1. In$_2$Ba$_3$O$_6$ (space group I4/mmm): HSE06 calculated direct band gap 2.84 eV, calculated energy gap including spin-orbit interaction 2.10 eV; vs measured: band gap 2.8 eV (tetragonal, powder)
2. Y$_2$SiO$_4$S (space group Pbcm): HSE06 calculated direct band gap 3.73 eV
3. ordered Cd$_{0.2}$Zn$_{0.8}$Te (space group P3m1): HSE06 calculated direct band gap 1.86 eV
4. scheelite-type barium molybdate(VI) (space group I4$_1$/a): r2SCANh calculated direct band gap 5.44 eV, theoretical density 4.93 g/cc, formation energy with respect to competing phases -119 meV per atom; vs measured: optical gap 4.3 eV (scheelite, powder, solid-state synthesis at 900 C, crystallite size 154 nm, UV-Vis absorption), density 4.87 g/cm³ (scheelite, X-ray density, X-ray diffraction)
5. Al$_4$Ga$_6$BeMg$_4$Te$_{20}$ (space group C2): HSE06 calculated direct band gap 2.48 eV, calculated energy gap including spin-orbit interaction 2.03 eV
6. SrAl2S4 (space group I422): HSE06 calculated direct band gap 5.02 eV
7. Li$_4$BH$_{10}$N$_3$ (space group I2$_1$3): HSE06 calculated direct band gap 5.27 eV, theoretical density 1.03 g/cc, formation energy with respect to competing phases 21 meV per atom
8. bismoclite (bismuth(III) oxychloride): HSE06 calculated direct band gap 4.11 eV, calculated energy gap including spin-orbit interaction 3.24 eV; vs measured: smallest direct gap 3.5 eV (298 K, optical absorption), band gap 3.21 eV (undoped)
9. TlPb2Cl5 (space group P21/c): HSE06 calculated direct band gap 4.19 eV, calculated energy gap including spin-orbit interaction 3.68 eV
10. W$_{12}$Al$_7$TlO$_{48}$ (space group P1): HSE06 calculated direct band gap 4.84 eV, calculated energy gap including spin-orbit interaction 4.85 eV
11. K$_4$Na$_2$O$_6$ (space group Pbca): HSE06+D3 calculated direct band gap 4.33 eV, theoretical density 2.58 g/cc, formation energy with respect to competing phases 37 meV per atom
12. AlSi2C2N (space group Cmc21): HSE06 calculated direct band gap 4.05 eV
13. SrLaGaO$_4$ (strontium lanthanum gallate) (space group I4mm): r2SCAN calculated direct band gap 3.99 eV
14. ordered Na$_{0.5}$Li$_{0.5}$ZnAs (space group I-42d): r2SCAN calculated direct band gap 0.72 eV
15. ordered Hg$_{0.25}$Cd$_{0.5}$Zn$_{0.25}$O (space group Pc): HSE06 calculated direct band gap 0.73 eV, calculated energy gap including spin-orbit interaction 0.70 eV
16. VTe (vanadium monotelluride) (space group P4/nmm): HSE06 calculated direct band gap 0.74 eV
17. Ti$_2$CaO$_5$ (space group Pbam): HSE06 calculated direct band gap 4.42 eV, theoretical density 3.81 g/cc, formation energy with respect to competing phases -2 meV per atom
18. Cu2ZnSiSe4 (space group Pmn21): HSE06 calculated direct band gap 1.68 eV; vs measured: smallest direct gap 2.35 eV (wurtz-stannite, 300 K)
19. ZnInAlSnN4 (space group Pc): HSE06 calculated direct band gap 2.08 eV, calculated energy gap including spin-orbit interaction 2.08 eV
20. ThPr$_2$S$_5$ (space group Pnma): HSE06 (remark: 4f levels left out) calculated direct band gap 2.19 eV, calculated energy gap including spin-orbit interaction 2.12 eV
21. Mg2GeSeBrCl3 (space group P3m1): HSE06 calculated direct band gap 3.18 eV, calculated energy gap including spin-orbit interaction 2.83 eV
22. SnLi$_2$Se$_3$ (space group Cmc2$_1$): HSE06 calculated direct band gap 2.52 eV, calculated energy gap including spin-orbit interaction 2.43 eV
23. pyrochlore Y2Ti2O7 (space group Fd-3m): HSE06 calculated direct band gap 4.51 eV
24. thortveitite-type YPS: HSE06 calculated direct band gap 6.62 eV
25. Nb9O21(PO4) (space group C2): HSE06 calculated direct band gap 3.89 eV, calculated energy gap including spin-orbit interaction 3.70 eV
26. WYO$_4$ (space group Cmmm): HSE06 calculated direct band gap 2.14 eV, theoretical density 7.20 g/cc, formation energy with respect to competing phases 149 meV per atom
27. PbCd3Si2O9 (space group P21/c): HSE06 calculated direct band gap 2.33 eV, calculated energy gap including spin-orbit interaction 2.34 eV
28. Mg$_3$LuCaLiN$_4$ (space group Pm): HSE06 calculated direct band gap 3.32 eV, calculated energy gap including spin-orbit interaction 3.32 eV
29. InCdNaI$_2$Br$_2$ (space group Pnma): HSE06 calculated direct band gap 2.98 eV, calculated energy gap including spin-orbit interaction 2.72 eV
30. Mo2O3 (space group R-3c): r2SCANh calculated direct band gap 0.19 eV, theoretical density 7.45 g/cc
31. Ga4Nb3O14 (space group P-1): HSE06 calculated direct band gap 2.11 eV
32. PrGeBO$_5$ (space group P3$_1$): HSE06 (remark: 4f levels left out) calculated direct band gap 6.04 eV